Computed values

zinc-blende ZnSe (space group F-43m) by DFT-r2SCAN -> fraction of the positive contribution to thermal expansion canceled by modes with negative Grüneisen parameters at 300 K (r2SCAN) 14 %, direction-averaged CLTE at 300 K (full QHA with r2SCAN) 8.2 10⁻⁶/K, r2SCAN thermal pressure coefficient in the high-temperature limit 1.59 MPa/K [experiment: linear thermal expansion coefficient 7.6 10⁻⁶/K (zincblende)]
FeCoB2 (space group Pmmn) by DFT-r2SCAN -> fraction of the positive contribution to thermal expansion canceled by modes with negative Grüneisen parameters at 300 K (r2SCAN) 0.00 %, direction-averaged CLTE at 300 K (full QHA with r2SCAN) 7.6 10⁻⁶/K
B-ditantalum pentoxide by DFT-r2SCAN -> fraction of the positive contribution to thermal expansion canceled by modes with negative Grüneisen parameters at 300 K (r2SCAN) 16 %, direction-averaged CLTE at 300 K (full QHA with r2SCAN) 3.3 10⁻⁶/K [experiment: Ta2O5 (phase not stated): linear thermal expansion coefficient 0.55 10⁻⁶/K]
Na6MgCl8 (space group Fm-3m) by DFT-r2SCAN -> fraction of the positive contribution to thermal expansion canceled by modes with negative Grüneisen parameters at 300 K (r2SCAN) 1 %, r2SCAN thermal pressure coefficient in the high-temperature limit 2.45 MPa/K
Ca2AlO4 (space group I4/mmm) by DFT-r2SCAN -> fraction of the positive contribution to thermal expansion canceled by modes with negative Grüneisen parameters at 300 K (r2SCAN) 0.00 %, direction-averaged CLTE at 300 K (full QHA with r2SCAN) 14.1 10⁻⁶/K
tetragonal garnet calcium metagermanate by DFT-r2SCAN -> fraction of the positive contribution to thermal expansion canceled by modes with negative Grüneisen parameters at 300 K (r2SCAN) 0.00 %, direction-averaged CLTE at 300 K (full QHA with r2SCAN) 8.2 10⁻⁶/K [experiment: CaGeO3 (Pnma): linear thermal expansion coefficient 10.3 10⁻⁶/K (polycrystal, 300 to 525 K, energy-dispersive XRD)]
Y4Co3Ga16 (space group P4/mmm) by DFT-r2SCAN -> fraction of the positive contribution to thermal expansion canceled by modes with negative Grüneisen parameters at 300 K (r2SCAN) 0.00 %, direction-averaged CLTE at 300 K (full QHA with r2SCAN) 13.7 10⁻⁶/K
calcite-type AlBO3 (space group R-3c) by DFT-r2SCAN -> fraction of the positive contribution to thermal expansion canceled by modes with negative Grüneisen parameters at 300 K (r2SCAN) 0.00 %, direction-averaged CLTE at 300 K (full QHA with r2SCAN) 5.4 10⁻⁶/K
Sc9Al3O2 (space group P-3m1) by DFT-r2SCAN -> fraction of the positive contribution to thermal expansion canceled by modes with negative Grüneisen parameters at 300 K (r2SCAN) 0.00 %, direction-averaged CLTE at 300 K (full QHA with r2SCAN) 11.0 10⁻⁶/K
TmB2C (space group R-3m) by DFT-r2SCAN -> fraction of the positive contribution to thermal expansion canceled by modes with negative Grüneisen parameters at 300 K (r2SCAN) 0.00 %, direction-averaged CLTE at 300 K (full QHA with r2SCAN) 7.3 10⁻⁶/K
Dy5Mg24 (space group I-43m) by DFT-r2SCAN -> fraction of the positive contribution to thermal expansion canceled by modes with negative Grüneisen parameters at 300 K (r2SCAN) 0.00 %, direction-averaged CLTE at 300 K (full QHA with r2SCAN) 19.0 10⁻⁶/K, Eα² at 300 K (Young's modulus E, mean linear CTE α from r2SCAN) 18.5 J/(m³ K²)
Sc2WO6 (space group P42/mnm) by DFT-r2SCAN -> fraction of the positive contribution to thermal expansion canceled by modes with negative Grüneisen parameters at 300 K (r2SCAN) 11 %, direction-averaged CLTE at 300 K (full QHA with r2SCAN) 4.9 10⁻⁶/K